Crystal, Space group, System, Theory, Remark, Result, experimental value
eta carbide (Fe₂C), -, ε_biax = +1.5% in the (100) plane, LDA, -, magnetization M 1.10 μ_B/atom, unstrained Fe2C (ε): saturation moment per atom 1.15 μB
Cd₂AsCl, R-3m, -, PET-OMAD-S (machine-learned potential), -, volume 23.1 Å3/atom, -
ordered Zr₀.₆Ti₀.₄N, C2/m, -, PBE, -, lattice constant a 9.973 angstrom; cell length b 4.486 angstrom; unit-cell parameter c 7.060 angstrom; ρ 6.513 g cm⁻³; average nearest-neighbor distance ⟨dNN⟩ 2.187 angstrom; β (conventional cell) 134.8 deg, -
Mn₂Te₃, R-3c, "+1.6% equibiaxial strain in (0001), other strain components zero", r2SCAN, -, magnetization M 0.00 μ_B/atom, -
AsSbSe₂Te, R3m, -, PBE+D3(BJ), -, elastic tensor component C33 52.19 GPa; elastic tensor component C44 37.50 GPa; ν_VRH 0.236, -
SiC, Imm2, -, PET-OMAD-S (machine-learned potential), without LO-TO splitting, highest-frequency Γ mode without LO–TO splitting 904 cm^-1, "SiC (3-layer polytype, F-43m): highest zone-centre phonon 795 cm⁻¹ (Raman)"
ordered Sn₀.₁₈₇₅Si₀.₃₁₂₅Ge₀.₅, Cm, "Cm-type order, 54% pairs of dissimilar atoms", PET-OMat-S (machine-learned potential), -, formation enthalpy 0.06 eV atom⁻¹, -
cubic PbZrO₃, -, -, r2SCANh, -, computed VBM–CBM gap 3.51 eV, -